{"compound": "trigonal Mg2Hg3Zn3Se8", "space_group": "P3m1, no. 156", "system": "in the Mg2Hg3Zn3S8 lattice", "method": "B1WC", "theoretical band gap [eV]": 1.04}
{"compound": "trigonal ZnS", "space_group": "P3m1, no. 156", "system": "+5.4% [0001]/[1-100] shear strain", "method": "HSE06", "theoretical band gap [eV]": 3.30, "experiment": "unstrained ZnS (phase not stated): band gap = 3.68 eV (300 K, direct)"}
{"compound": "triclinic Zn2Cd2SeS3", "space_group": "P1, no. 1", "method": "DD-r2SCANH", "theoretical band gap [eV]": 2.58}
{"compound": "tetragonal Al3NP2", "space_group": "P-4m2, no. 115", "system": "uniaxial ε_[001] = +3%, ε⊥ = 0", "method": "PBEsol", "theoretical band gap [eV]": 0.21}
{"compound": "monoclinic Sc4TeSe5", "space_group": "C2, no. 5", "method": "r2SCAN", "theoretical band gap [eV]": 1.20}
{"compound": "TiNi2Cu", "space_group": "P4/mmm", "method": "HSE06", "theoretical band gap [eV]": 0.00}
{"compound": "monoclinic Cd2Zn4SOTe4", "space_group": "C2, no. 5", "method": "DD-PBE0", "theoretical band gap [eV]": 0.82}
{"compound": "tetragonal Mg5S4Te", "space_group": "I-4m2, no. 119", "system": "(001)-plane biaxial strain: +1.5%", "method": "mBEEF", "theoretical band gap [eV]": 2.79}
{"compound": "tetragonal Li3SbS4", "space_group": "I-42m, no. 121", "method": "LDA", "theoretical band gap [eV]": 2.13}
{"compound": "tetragonal Cu2CrS4", "space_group": "I-42m, no. 121", "system": "under an applied pressure of 2 GPa", "method": "HSE06", "theoretical band gap [eV]": 1.18}
{"compound": "cubic perovskite SrGeO3", "system": "under an applied pressure of 10 GPa", "method": "TPSSh", "theoretical band gap [eV]": 2.10, "experiment": "SrGeO3 (cubic perovskite, Pm-3m) at ambient pressure: band gap = 2.7 eV"}
{"compound": "monoclinic MnRuP4", "space_group": "P2/m, no. 10", "method": "HSE06", "theoretical band gap [eV]": 0.00}
{"compound": "tetragonal LaY2O4I", "space_group": "P4/mmm, no. 123", "system": "in the LaSb2O4I lattice", "method": "PBEsol", "theoretical band gap [eV]": 1.77}
{"compound": "rhombohedral Al5B2P2Sb5", "space_group": "R3m, no. 160", "method": "HSE06", "theoretical band gap [eV]": 0.00}
{"compound": "HfTiNi2Si8", "space_group": "P2/m", "method": "LDA", "theoretical band gap [eV]": 0.00}
{"compound": "monoclinic Sb2S3", "space_group": "P21/c, no. 14", "system": "(010) biaxial strain, ε∥ = +1.6%, ε⊥ = 0", "method": "rVV10", "theoretical band gap [eV]": 1.36, "experiment": "unstrained Sb2S3 (orthorhombic, Pnma): band gap = 1.72 eV (298 K, direct)"}